First-principles data

LaCu5Ge3 (space group Cmcm) by r²SCAN -> net magnetic moment 0.00 μB/atom
HgAl2Te4 (space group I-4) by an optimally tuned hybrid with spin-orbit coupling -> calculated band gap 1.97 eV
Ag2ZrSe3 (space group C2/m) by r²SCAN+rVV10 -> formation energy -0.77 eV/atom
Th2HfTe6 (space group P-31m) by r²SCAN+rVV10 -> volume 37.0 Å³/atom
SrCaSi (space group F-43m) by r²SCAN+rVV10 -> density 2.58 g/cm³, energy above competing phases 74 meV/atom, cohesive energy 3.48 eV/atom
Na(BH4)2 (space group P-3m1) by r²SCAN -> volume 9.0 Å³/atom
NaCeTi2O6 (space group Pmc21) by PBE -> formation energy -3.01 eV/atom
LuBi2O4Cl (space group P4/mmm) by PBE -> volume 17.0 Å³/atom; vs expt.: volume 16.18 Å³/atom (diffraction)
LaCuBiSb (space group P4/nmm) by r²SCAN -> volume 26.1 Å³/atom
AgInTeSe (space group I212121) by r²SCAN -> net magnetic moment 0.00 μB/atom
Li4SiB (space group R-3m) by PBE -> volume 12.9 Å³/atom
CsLi5S3 (space group C2/m) by PBE -> volume 20.8 Å³/atom